DFT results

Ti2PtPdSi4 (#6), uniaxial strain ∥ [010]: -2%; PET-MAD-S 1.6 (machine-learned potential); volume per atom: 15 Å³/atom
AuAg3 (#65), uniaxial strain ∥ [001]: -1.5%; EAM (force field); volume per atom: 17 Å³/atom
L12 YPt3 (Pm-3m); PW91; volume per atom: 18 Å³/atom [observed: volume = 16.93 Å³/atom (diffraction)]
LuScGa6N8 (#12); PBEsol; volume per atom: 10 Å³/atom
ordered Ga0.5Al0.5P (#156); PBE; volume per atom: 21 Å³/atom
Si2CN4 (#41); PW91; volume per atom: 14 Å³/atom
B2 MgSc (Pm-3m), -0.8% uniaxial strain along [110]; PBEsol; volume per atom: 22 Å³/atom
La2S3 (#62), +0.5% biaxial strain parallel to (001); PBE; volume per atom: 25 Å³/atom [observed: unstrained La2S3 (Pnma): volume = 25.78 Å³/atom (diffraction)]